Computed values

* ferroelectric LiNbO3 [R3c]: SOGGA11-X calculated largest energy gap near the Fermi level 7.200 eV, calculated ε(lowest unoccupied) − ε(highest occupied) 7.200 eV; vs experimental value: band gap 3.97 eV (optical absorption edge)
* NaHf2VF11 [C2/m, #12], Cl(F) (site 1 of 5), on 1 of 22 sublattice sites: HSE06 (remark: doubtful) calculated largest energy gap near the Fermi level 3.721 eV